First-principles data

Q: What does WC give for LiYAuGa (F-43m)?
A: The volume is 19 Å³ per atom.

Q: What does LDA give for CsAgTe (P-6m2)?
A: The hole mass (harmonic mean over directions) is 0.256 m_e, the shear modulus (Hill average) is 17.68 GPa, the Young's modulus (Hill average) is 45.15 GPa, the elastic constant C11 is 79.80 GPa and the elastic constant C12 is 40.34 GPa.

Q: What does HSE12s give for rhombohedral Ga<sub>3</sub>NiHf<sub>2</sub> (No. 166)?
A: The density of states within about 0.4 eV of the Fermi level is 0.565 states/eV per atom.

Q: What does r²SCAN give for monoclinic SrBaAsSbO<sub>6</sub> (No. 8) (remark: doubtful)?
A: The hole mass (harmonic mean over directions) is 1.036 m_e.

Q: What does r²SCAN give for PbPtS2Se2 (Imm2)?
A: The density is 6.754 g/cm³, the mean distance to the nearest neighbour is 2.493 Å, the lattice constant a is 7.326 Å, the lattice constant b is 7.874 Å, the lattice constant c is 10.64 Å and the mean distance from the Pb site to its 6 nearest neighbours is 2.752 Å.

Task: estimate the HSE result for orthorhombic CuNb<sub>5</sub> (No. 65) (remark: without LO-TO splitting).
Answer: highest zone-center phonon 243 cm⁻¹

Task: estimate the GGA-PBEsol result for tetragonal ScCaSb (No. 129).
Answer: volume 26 Å³ per atom

Task: estimate the HSE result for rhombohedral GaNi<sub>2</sub>La (No. 166).
Answer: elastic Debye temperature 269.7 K

Task: estimate the LDA result for tetragonal Mg<sub>4</sub>BaGe<sub>3</sub> (No. 123).
Answer: volume 22 Å³ per atom

Task: estimate the TASK result for trigonal SnHf<sub>2</sub>Ba<sub>3</sub>O<sub>9</sub> (No. 164) (on the lattice of Ba3Ti2SnO9).
Answer: theoretical smallest direct gap 6.246 eV

Task: estimate the r²SCAN+D3(BJ)-ATM result for NaCuSe (Cmcm).
Answer: volume 21 Å³ per atom
Measurements on NaCuSe (P4/nmm) find a volume of 19.11 Å³/atom (diffraction).

Q: What does HSE give for AgIn2Ga3S4Se4 (P2)?
A: The theoretical band gap is 1.2 eV.